First-principles data

| crystal | space group | system | functional | remark | result | expt. |
|---|---|---|---|---|---|---|
| SiO2 | P21 | - | DD-RSH-CAM | - | computed Eg 10.8 eV | SiO2 (P3221): optical gap = 8.5 eV (the onset of absorption, not the exciton's peak, at 80 K, by optical absorption, on a single crystal) |
| bcc niobium | - | +5.4% shear strain between [110] and [001] | r2SCAN | - | density of states within about 0.2 eV of the Fermi energy 1.470 states/eV per atom; mean carrier speed at the Fermi energy 5.724 10⁵ m/s | - |
| monoclinic C6N6Te3 | P2_1/m, monoclinic | - | LDA | - | orientationally averaged effective hole mass (harmonic average) 0.552 m₀ | - |
| tetragonal W3As4 | I4/mmm, tetragonal | - | rev-vdW-DF2 | - | density of states within about 0.2 eV of the Fermi energy 0.558 states/eV per atom | - |
| fcc gold | - | -1.5% biaxial strain in the (111) plane | PET-OMAD-S (machine-learned potential) | - | V/N 17 Å3/atom | unstrained Au (Fm-3m): volume = 16.96 Å³/atom (diffraction) |
| monoclinic BaHfSb2O8 | C2/m, monoclinic | on the lattice of BaHfAs2O8 | r2SCAN | doubtful | orientationally averaged effective hole mass (harmonic average) 1.452 m₀ | - |
| monoclinic CsRbLiSb | P2_1/m, monoclinic | - | PBEsol | doubtful | orientationally averaged effective hole mass (harmonic average) 1.620 m₀ | - |
| tetragonal Co3Ni9O16 | P-4m2, tetragonal | - | PBE+U | - | heat of formation -1.2 eV/atom | - |
| hexagonal SrV2Al9 | P6/mmm, hexagonal | - | PBEsol+DMFT | - | largest paramagnetic-state d-shell local moment at long times 0.330 μ_B; max. d-shell μ_inst 1.932 μ_B; mass enhancement m*/m 1.201 | - |
| monoclinic C4H6O | C2/c, monoclinic | - | HSE06+D3(BJ) | without LO-TO splitting | ω_max(Γ) 3167 cm-1 | - |
| Lu2ScAlO6 | C2/m | - | PBEsol | - | minimum optical phonon frequency ω_min at the Γ point (imaginary modes negative) -69.02 cm-1; mean electronic dielectric constant ε∞ 4.531; direction-averaged n(0) 2.128 | - |
| orthorhombic cadmium titanate | Pnma, orthorhombic | - | r2SCAN+SOC | - | V/N 11 Å3/atom | CdTiO3 (Pna21): volume = 11.03 Å³/atom (diffraction) |
| tetragonal CuGa2PSe2 | I-4m2, tetragonal | - | PBEsol | - | G_VRH 35.88 GPa; polycrystalline Young's modulus (Hill) 92.88 GPa; elastic constant C11 131.2 GPa; elastic constant C12 34.13 GPa; elastic constant C13 59.78 GPa | - |
| tetragonal Ti2FePt9 | P4/mmm, tetragonal | - | PBEsol | not the ground state | theoretical density 17.99 g/cm^3; ⟨dNN⟩ 2.730 Å; lattice parameter a 3.889 Å; c-axis length 11.64 Å; ⟨dNN⟩ (Pt site, 12-fold coordination) 2.748 Å | - |
| monoclinic Ti3NbMn4 | C2/m, monoclinic | - | PBEsol | - | heat of formation -0.3 eV/atom | - |
| Hf2SnSiO8 | Cmm2 | - | r2SCAN | - | theoretical density 7.884 g/cm^3; ⟨dNN⟩ 1.912 Å; lattice parameter a 6.546 Å; cell parameter along the b axis 6.588 Å; c-axis length 6.171 Å; ⟨dNN⟩ (Sn site, 6-fold coordination) 2.067 Å | - |
| triclinic Ag2CdBr2I2 | P1, triclinic | - | HSE06 | - | computed Eg 3.0 eV | - |
| MgIn2SiN4 | I-42m | - | PBEsol | - | incompressibility 154 GPa | - |
| PbWO3 | Cmmm | - | r2SCAN | - | heat of formation -1.7 eV/atom | - |
| tetragonal WRu8 | I4/mmm, tetragonal | - | LDA | - | density of states within about 0.2 eV of the Fermi energy 1.062 states/eV per atom | - |
| tetragonal Ba2CuO2F2 | I4/mmm, tetragonal | at 8 GPa | PBEsol+DMFT | doubtful: the run may have ended in a false, metastable or unconverged electronic or spin state | largest paramagnetic-state d-shell local moment at long times 0.581 μ_B; max. d-shell μ_inst 0.872 μ_B; mass enhancement m*/m 6.486 | - |
| orthorhombic W4Nb3ReSn4 | Amm2, orthorhombic | - | PET-OMat-S (machine-learned potential) | - | heat of formation 0.0 eV/atom | - |
| trigonal SiSb4Te7 | P-3m1, trigonal | - | rev-vdW-DF2 | - | V/N 31 Å3/atom | - |
| Li2CaNb2O7 | I4/mmm | - | SevenNet-0 (machine-learned potential) | - | minimum optical phonon frequency ω_min at the Γ point (imaginary modes negative) -128.8 cm-1 | - |
| TiNiAl6 | C2 | -1.6% uniaxial strain along [100] | r2SCAN+rVV10 | - | V/N 15 Å3/atom | - |
| Sb5Se2 | I4/mmm | - | r2SCAN+D3(BJ) | - | heat of formation 0.2 eV/atom | - |
| cubic CrCo3 | Pm-3m, cubic | - | WC | - | density of states within about 0.2 eV of the Fermi energy 1.429 states/eV per atom; mean carrier speed at the Fermi energy 2.082 10⁵ m/s | - |
| tetragonal Cr7Sn | I4/mmm, tetragonal | - | SevenNet-0 (machine-learned potential) | doubtful: it relaxed to a cell whose proportions differ from the given one's by over 8% | elastic constant C44 64.08 GPa; Poisson's ratio from the Hill-averaged bulk and shear moduli 0.387; longitudinal sound speed in the polycrystalline material 5.597 km s⁻¹; S-wave velocity of the polycrystalline material 2.400 km s⁻¹; Debye characteristic temperature from elastic data 343.8 K | - |
| tetragonal Cu6AgAuZn4 | I4/mmm, tetragonal | - | PET-OMat-S (machine-learned potential) | without LO-TO splitting | ω_max(Γ) 216 cm-1 | - |
| monoclinic C6H3F3 | C2/c, monoclinic | - | HSE06+D3(BJ) | without LO-TO splitting | ω_max(Γ) 3254 cm-1 | - |
| orthorhombic K2BaIrO5 | Immm, orthorhombic | - | PBEsol | - | computed Eg 0.0 eV | - |
| tetragonal WCo3Si5 | I-4m2, tetragonal | - | PBEsol | - | incompressibility 206 GPa | - |